DFT results

compound & symmetry & experiment & theory & result \\
\hline
AcAuTe & Pnma & - & HSE06 hybrid DFT & calculated bandgap energy 0.7 eV \\
Hf7Ge3O20 & No. 5 & - & r2SCAN meta-GGA & formation enthalpy -3.2 eV per atom \\
La-Fe-Ni compound LaFeNi4 & No. 194 & LaFeNi4 (alloy, P6/mmm): ordered moment 2.11 μB (for Fe, 20 K, neutron powder diffraction) & r2SCAN meta-GGA & maximum local magnetic moment 2.98 Bohr magnetons; μ_0M 0.59 T; absolute DOS spin polarization at E_F 51 %; energy of the lowest non-ferromagnetic order relative to the ferromagnetic state 36 meV per magnetic atom \\
sodium tungstate & No. 227 & - & r2SCAN meta-GGA & calculated density 5.20 g/cm^3; cohesive energy per atom 5.41 eV per atom \\
MnTa3N4 & P2/c & - & r2SCAN meta-GGA & calculated density 12.76 g/cm^3; energy relative to competing phases 155 meV/atom; cohesive energy per atom 6.81 eV per atom; Fermi-level density of states 0.22 per eV per atom \\
Ge5As2Te & No. 44 & - & r2SCAN+rVV10 & calculated density 5.39 g/cm^3; cohesive energy per atom 3.60 eV per atom; Fermi-level density of states 0.084 per eV per atom \\
La-Pd-Au compound LaPd3Au2 & No. 191 & - & r2SCAN meta-GGA & calculated bandgap energy 0.0 eV \\
barium indium osmium oxide Ba2InOsO6 & No. 225 & - & r2SCAN meta-GGA & formation enthalpy -2.2 eV per atom \\